Computed values

| Formula | Symmetry | Case | experimental value | Functional | Remark | Result |
|---|---|---|---|---|---|---|
| ScAl3O6 | R3 | - | - | PBEsol | - | electron effective mass 2.41 m0 |
| YScN2 | #123 | - | - | r2SCAN | - | cell volume per atom 13 Å^3/atom |
| BiAlPAs | #156 | keeping the InAlPAs lattice | - | PBE | - | electronic density of states near the Fermi level (within about 0.2 eV) 0.259 states/eV per atom; mean Fermi speed 5.599 10⁵ m/s |
| rutile (TiO2) | - | - | band gap 3.0 eV (rutile, bulk) | HSE06 | - | theoretical energy gap 3.4 eV |
| AlSb | - | ε_[110] = -1.6%, uniaxial | unstrained AlSb (F-43m): volume 28.86 Å³/atom (diffraction) | PET-MAD-S 1.6 (machine-learned potential) | - | cell volume per atom 29 Å^3/atom |
| Ge2HfTiO6 | #123 | - | - | PBEsol+U | doubtful | hole effective mass (harmonic mean over directions) 1.562 m0 |
| B2 MgAg | #221 | ε = +3% along [110], all other strain components zero | - | PBE+SOC | without LO-TO splitting | highest optical phonon frequency at Γ 212 cm⁻¹ |
| In2GaAlN4 | #6 | ε = +2% along [001], all other strain components zero | - | PET-MAD-S 1.6 (machine-learned potential) | - | E(ε) − E(0) 4.397 meV/atom; uniaxial stress (+ tensile, − compressive) 5.233 GPa |
| FeAlO3 | #155 | 6 GPa | - | PBEsol | - | max. atomic spin moment ms 3.305 μ_B |
| GeSi3O8 | C2 | - | - | PBE0@PBE | - | theoretical Eg^dir 7.715 eV |
| ordered Hf0.5Zr0.5C | #166 | - | - | PBEsol | - | electronic density of states near the Fermi level (within about 0.4 eV) 0.155 states/eV per atom |
| VAl3O6 | #146 | (0001) biaxial strain, ε∥ = -3%, ε⊥ = 0 | - | PET-OMat-S (machine-learned potential) | - | E(ε) − E(0) 31.15 meV/atom; direction-averaged in-plane stress σip (positive for tension) -19.27 GPa |
| HfZrS4 | - | sheet, +1.2% uniaxial strain along a shortest lattice vector | - | PBE | - | EA 5.2 eV |
| Cs2TaNbO6 | #123 | - | - | LDA | doubtful | hole effective mass (harmonic mean over directions) 0.586 m0 |
| ordered In0.25Ga0.75As | #38 | (001) biaxial strain, ε∥ = +4.5%, ε⊥ = 0 | - | GFN1-xTB (tight binding) | - | wavenumber of the lowest-lying optical phonon at the Brillouin zone centre (negative if imaginary) 37.49 cm⁻¹ |
| Co2AlO4 | #74 | - | - | r2SCAN | not the ground state | ρ_calc 5.114 g/cm³; avg. NN distance rNN 1.915 Å; unit-cell parameter a 5.657 Å; unit cell dimension b 5.722 Å; c lattice constant 8.379 Å; mean distance between the Co site and its first-shell neighbors 1.966 Å |